Compound & Space group & Case & Method & Remark & Result & observed \\
\hline
HfMn$_{3}$Fe$_{3}$SiGe$_{5}$ & P2 & +1.6% biaxial strain in the (100) plane & MACE-MPA-0 (machine-learned potential) & - & average volume per atom 14 Å^3/atom & - \\
MgHgZnTe$_{3}$ & Imm2 & +2% uniaxial strain along [010] & GGA-PBEsol & - & average volume per atom 32 Å^3/atom & - \\
Nb$_{3}$Rh & Pm$\bar{3}$n & - & TPSS & - & DOS near E$_{F}$ (about ±0.2 eV) 0.755 states/eV per atom & - \\
AgLaNCl & R3m & +3% biaxial strain in the (0001) plane & SevenNet-l3i5 (machine-learned potential) & - & average volume per atom 22 Å^3/atom & - \\
Zn8S7Se & P3m1 & - & GGA-PBE & - & m$_{e}$* 0.17 mₑ & - \\
NbReSe$_{3}$Te & P3m1 & - & r2SCAN+rVV10 & - & DOS near E$_{F}$ (about ±0.2 eV) 0.821 states/eV per atom & - \\
ordered ZrGe$_{0.75}$Sn$_{0.25}$ & P3m1 & -1.2% biaxial strain in the (0001) plane & PET-OMat-S (machine-learned potential) & - & average volume per atom 22 Å^3/atom & - \\
AgAuS & Fddd & -2.4% biaxial strain in the (001) plane & GGA-PBEsol & - & strain energy 1.318 meV/atom; average in-plane normal stress (+ tensile, − compressive) -0.351 GPa & - \\
YMn2O4 & C2/c & - & PW91 & not the ground state & maximum local spin moment 4.561 μ_B & - \\
YNbO$_{4}$ (yttrium orthoniobate) & P$\bar{4}$m2 & - & GW (G0W0@PBE) & - & computed min. direct gap 3.117 eV & YNbO4 (C2/c): optical gap = 4.4 eV (at an unstated temperature, from Tauc plots of transmittance, on a single crystal) \\
ScCuTe$_{2}$ & P3m1 & - & GGA-PBE & doubtful: the gap is so narrow that the bands may be inverted & hole effective mass (harmonic mean over directions) 0.210 mₑ & - \\
Ba$_{2}$TiPbO$_{6}$ & Fm$\bar{3}$m & - & LDA & - & lowest ω$_{opt}$(Γ) (< 0 if imaginary) -42.64 cm-1 & - \\